Calculated properties

| formula | symmetry | system | theory | remark | calculated band gap [eV] | observed |
|---|---|---|---|---|---|---|
| PtPdSi2 | Pmn21 | +3.38% shear strain between [001] and [100] | PBEsol | - | 0.00 | - |
| Pd3Pt3GeSi2 | P-6 | at the lattice parameters of Pd3Ni3GeSi2 | PBE | - | 0.00 | - |
| SbPbS2 | P63/mmc | - | PBE+SOC | - | 0.00 | - |
| TaFeSb | F-43m | at the lattice parameters of VFeSb | PBEsol | - | 0.87 | unstrained TaFeSb (F-43m): band gap 0.53 eV (room-temperature FTIR reflectance) |
| TaNbMo2P4 | Imm2 | -0.8% (100) biaxial strain | PBE | - | 0.00 | - |
| YScN2 | C2/m | R-3m order | PBEsol | - | 0.00 | - |
| PbSi2N4 | I-42d | - | GFN1-xTB (tight binding) | - | 1.28 | - |
| MgZn5O6 | R3 | - | HSE06@PBE | - | 2.87 | - |
| Sn3CdO4 | Cm | on the lattice of Sn3GeO4 | r²SCAN0 | - | 1.76 | - |
| PdPtSn8 | C222 | ε = +3% along [100], all other strain components zero | r2SCAN | - | 0.00 | - |
| wurtzite indium phosphide | - | - | PBEsol | - | 0.63 | InP (P63mc): band gap 1.42 eV (nanostructure, 300 K, photoluminescence) |
| SrMgSe2 | R-3m | -1.5% (0001) biaxial strain | PBE | - | 2.35 | - |
| 3C-silicon carbide | F-43m | under biaxial strain of +3% in the (111) plane, other dimensions fixed | GLLB-SC | - | 2.37 | unstrained SiC (3C, F-43m): band gap 2.23 eV (298 K, indirect) |
| aluminum oxychloride (AlOCl) | Pmmn | +1% [100] uniaxial strain | HSE06@PBE | - | 7.19 | - |
| LiNbS3 | R3c | - | HSE06@PBE | - | 1.82 | - |
| GeSi2O6 | C2 | +1.5% [010]/[100] shear strain | r2SCAN | - | 5.41 | - |
| cubic perovskite barium titanate | - | -4.5% (001) biaxial strain | r²SCAN0 | - | 4.21 | unstrained BaTiO3 (Pm-3m): band gap 3.41 eV (thermal gap from high-temperature equilibrium conductivity (above 600 C), conductivity minimum vs PO2) |
| CSiO4 | I41md | +2.4% [110] uniaxial strain | HSE06@PBE | - | 7.00 | - |
| AuSbSe2 | P4mm | - | PBE+D3(BJ) | - | 0.00 | - |
| Fe3CoNi8 | P2/m | -1.5% (010) biaxial strain | LDA | - | 0.00 | - |
| Cs2SnBr3I3 | R3m | -1% (11-20) biaxial strain | r2SCAN | - | 0.90 | unstrained Cs2SnBr3I3 (cubic, Fm-3m): band gap 1.43 eV |
| Hg2PCl | R3m | on the lattice of Hg2AsCl | PBE | - | 0.00 | - |
| PbGeBr4 | C2/m | - | PBE0@PBE | - | 3.85 | - |
| graphite (carbon) | P63/mmc | - | HSE06 | - | 0.00 | band gap 0.0 eV (graphite, 0 K) |
| Cu2ClBr | P3m1 | - | PBEsol | - | 0.34 | - |
| La2CoAlO6 | P4/mmm | - | RPBE | - | 0.00 | - |
| InGa3Te2Se2 | P3m1 | -4.5% biaxial strain in the (0001) plane | revPBE+D3(BJ) | - | 0.00 | - |
| thallium indium disulfide-II | - | +4.5% [0001]/[11-20] shear strain | HSE06@PBE | - | 0.94 | unstrained TlInS2 (C2/c): band gap 2.2 eV (indirect) |
| MgZnO2 | R-3m | - | GW (G0W0 from PBE) | - | 4.20 | Mg0.5Zn0.5O (alloy): band gap 4.5 eV (film, metastable solid solution) |
| TiCoCuAl | P4mm | +1.6% (001) biaxial strain | PBEsol | - | 0.00 | - |
| CsSb2Se4 | P-1 | - | HSEsol | doubtful: the step to a band edge, which was taken from another method's bands, may not hold here | 1.32 | - |
| wurtzite CdS | P63mc | - | r2SCAN | - | 1.58 | band gap 2.5 eV (298 K) |